First-principles data

Measurements on SrFeO3 (Pm-3m) find an ordered moment of 2.7 μB (cubic perovskite, for Fe, spiral order, near-stoichiometric oxygen) and a saturation moment per atom of 0.7 μB (in a saturating field, 4 K, pulsed-field magnetization along [111]). With r²SCAN+U, we obtain for cubic perovskite strontium ferrate(IV) a largest atomic moment of 3.50 μB, a magnetisation of 0.82 T, a size of the spin polarisation at Fermi level of 97 % and a lead of parallel spins over the best other order of 28 meV per magnetic atom.
Experimentally, GaP (P63mc) has a band gap of 2.19 eV (nanostructure, film, 10 K, photoluminescence excitation). With DD-r²SCANH with spin-orbit coupling, we obtain for wurtzite GaP (P63mc) a calculated band gap of 2.28 eV.